DFT results

Within DFT (r2SCAN), K2SrPbGe2O7 (space group P3) is found to have a volume of 18.1 A^3/atom.
Within PET-OMat-S (machine-learned potential), MnAg4Pt4 (space group Cm) is found to have a volume of 16.3 A^3/atom.
Ba3Sr3Ir3AlGa2 (space group Cm) was studied in SG4, where its volume equals 33.7 A^3/atom.
MgCdTe2 (space group Pmc21) was studied in r2SCAN+D4, where its volume equals 34.1 A^3/atom.
As measured, Ca3SnO (Pm-3m) has a volume of 22.59 Å³/atom (diffraction). Ca3SnO (space group P4/mmm) was studied in DFT (r2SCAN), where its volume equals 22.5 A^3/atom.
Ga2AlAs2Sb (space group Imm2) was studied in hybrid DFT (HSE06), where its volume equals 24.9 A^3/atom.
HfPt2Cu (space group I4/mmm) was studied in DFT (r2SCAN), where its volume equals 15.4 A^3/atom.
CsCl-type OsAl was studied in optB88-vdW, where its volume equals 13.8 A^3/atom.
Ti2Mo5 (space group R-3m) was studied in DFT (PBEsol), where its volume equals 15.3 A^3/atom.
Cs2Br2Cl3F (space group P3m1) was studied in DFT (r2SCAN), where its volume equals 45.3 A^3/atom.
Within PET-OMAD-S+D3(BJ) (machine-learned potential), ScSb5Se6Te3 (space group Cm) is found to have a volume of 25.9 A^3/atom.
RhNi2Te6 (space group P-31m) was studied in SevenNet-0 (machine-learned potential), where its volume equals 24.4 A^3/atom.